First-principles data

We ran DFT (LDA) on Ge₃Si (R3m) ([0001]–[112̄0] shear strain: +3.6%) and found that its frequency of the lowest Γ-point optical mode (negative values denote imaginary frequencies) is 64.94 cm^-1. We ran PBE+D3(BJ) on BiSbTe₃ (R3m) (-0.75% [11̄00] uniaxial strain) and found that its ⟨ε⊥⟩ is 0.253 %. We ran PBEsol+D3(BJ) on GaBPSb (R3m) and found that its V/N is 18.8 Å³/atom. When Rb₂MnF₄ (I4/mmm) (+1.5% (001) biaxial strain) is calculated with DFT (LDA), the max. atomic spin moment ms is 4.782 μ_B. We ran DFT-PBEsol on In3P2As (I-4m2) and found that its length of lattice vector a is 4.210 angstrom, its unit-cell edge length c is 17.81 angstrom, its theoretical density is 5.063 g/cm3 and its avg. NN distance rNN is 2.566 angstrom. We ran DFT-PBE on Ca₂CrO₄ (I4/mmm) (-1.5% (001) biaxial strain) and found that its length of lattice vector a is 3.659 angstrom, its unit-cell edge length c is 12.20 angstrom, its theoretical density is 3.987 g/cm3, its avg. NN distance rNN is 2.009 angstrom, its minimum first-shell coordination distance d_min of Ca is 2.288 angstrom and its maximum first-shell bond length around calcium is 2.288 angstrom. When TiMoC (P3m1) (+0.5% [0001] uniaxial strain) is calculated with MACE-MPA-0 (machine-learned potential), the V/N is 12.3 Å³/atom. When Pb₇Bi₄Se₁₃ (C2/m) (+1% [100] uniaxial strain) is calculated with DFT-PBEsol, the mh* (harmonic average over directions) is 1.533 m_0, the elastic strain energy is 0.369 meV atom⁻¹ and the tension-positive uniaxial stress is 0.425 GPa. When GeSi₃O₈ (P321) (P321 ordering, 50% unlike pairs) is calculated with DFT-PBEsol, the computed electronic band gap is 4.69 eV. When HInO2 (Pa-3) is calculated with DFT-HSE06, the computed smallest valence-to-conduction band gap at the same k-point is 3.360 eV. Experimentally, HInO2 (Pmn21) has an optical gap of 3.7 eV (at an unstated temperature, by diffuse reflectance, on a powder). We ran PET-MAD-S 1.6 (machine-learned potential) on CdZn2Te3 (I-4m2) (+4.5% shear strain between [001] and [110]) (remark: without LO-TO splitting) and found that its ω_max(Γ) is 185 cm^-1. We ran GFN1-xTB (tight binding) on SnSi₅C₃Ge₃ (P3m1) and found that its V/N is 17.2 Å³/atom. We ran DFT-PBEsol on Cd₂ZnTe₃ (Imm2) (-1% (010) biaxial strain) and found that its length of lattice vector a is 4.433 angstrom, its length of lattice vector b is 13.58 angstrom, its unit-cell edge length c is 6.304 angstrom, its theoretical density is 5.889 g/cm3, its avg. NN distance rNN is 2.682 angstrom and its minimum first-shell coordination distance d_min of Zn is 2.623 angstrom. We ran DFT-PBEsol on HfAgGa₂ (P4/mmm) (+3% biaxial (001) strain at constant perpendicular cell length) and found that its density of states within about 0.2 eV of the Fermi energy is 0.349 states/eV per atom and its ⟨vF⟩ is 6.750 10⁵ m/s. When Tl4Ga4SSe7 (Pm) (+3% biaxial strain in the (001) plane) is calculated with rev-vdW-DF2, the maximum first-shell bond length around sulfur is 2.638 angstrom and the lattice strain perpendicular to the (001) planes is -2.496 %. We ran r²SCAN+D3(BJ) on Ag2CaH2Cl2 (P4/mmm) and found that its heat of formation is -0.46 eV atom⁻¹.